Simulation summary

r2SCAN+SOC predicts that Ti3WZn2 (space group P4/mmm) has a volume per atom of 16 Å3/atom.
DFT (r2SCAN) gives KBrCl2 (space group R-3m) a volume per atom of 40 Å3/atom.
DFT (LDA) predicts that orthorhombic intermetallic Hf2AuNi (space group Amm2) has a volume per atom of 17 Å3/atom.
DFT (r2SCAN) gives CaScAg2Pb2 (space group P-3m1) (on the lattice of CaScCu2Pb2) an average nearest-neighbour interatomic distance of 2.830 Å and an avg. NN distance at the Ag site (7 neighbors) of 2.834 Å.
hybrid DFT (HSE06) predicts that cubic intermetallic YZrLi2 (space group Fm-3m) has a lowest optical-branch frequency at the BZ center (negative for an imaginary mode) of 154.7 cm^-1.
LDA (VWN) gives trigonal Mo3S3Se2Te (space group P3m1) (+1.6% strain applied along the [1-100] axis) a calculated band gap of 0.0 eV.
rVV10 gives rhombohedral SiAs (silicon monoarsenide) (space group R-3m) a volume per atom of 24 Å3/atom.
HISS gives rhombohedral PbBrI (space group R-3m) a calculated band gap of 3.0 eV.
DFT (PBEsol) predicts that ZnMoF6 (space group R-3) has a net magnetic moment μ of 0.2 Bohr magnetons per atom.
DFT (PBEsol) predicts that orthorhombic intermetallic Mo2RhNi (space group Pmmm) has a DOS within ~0.2 eV of E_F of 0.778 states/eV per atom, a Fermi velocity averaged over the Fermi surface of 3.527 10⁵ m/s, a VRH shear modulus G of 129.8 GPa, a VRH-averaged elastic modulus E of 337.1 GPa, a ν (Hill average) of 0.299 and an aggregate compressional wave velocity V_P of 6.460 km/s.
DFT (LDA) predicts that tetragonal In2Al3Sb5 (indium aluminum antimonide) (space group I-4m2) has a volume per atom of 30 Å3/atom.
DFT (r2SCAN) gives C40 chromium disilicide (space group P6222) a compression modulus of 219 GPa. Experimentally, it has a bulk modulus of 172 GPa (single crystal).